As measured, unstrained InBi (P4/nmm) has a volume of 29.88 Å³/atom (diffraction). According to PET-OMAD-S (machine-learned potential), tetragonal indium bismuthide (#129) (+0.5% biaxial strain in the (001) plane) has a volume of 29.1 Å^3/atom. Experiment gives BeBr2 (Ibam) a = 5.569, b = 10.405, c = 5.543 Å (diffraction, on the paper's own axes) and a density of 3.465 g/cm³ (orthorhombic, 298 K). At the r2SCAN+D3(BJ) level, orthorhombic beryllium bromide (#72) shows an a of 5.512 Å, a b of 10.40 Å, a c of 5.526 Å, a calculated density of 3.539 g cm⁻³ and a mean distance to the closest neighbouring atom of 2.189 Å. According to PBE, chalcopyrite CuInS2 (I-42d) (-3% biaxial strain in the (100) plane) has an E<sub>strain</sub> of 9.235 meV/atom and an average in-plane normal stress (+ tensile, − compressive) of -2.223 GPa. At the r2SCAN+D4 level, MgZn4O5 (C2/m) (+2.25% uniaxial strain along [001]) (remark: doubtful) shows a m<sub>h</sub>* (harmonic average over directions) of 0.899 m_e.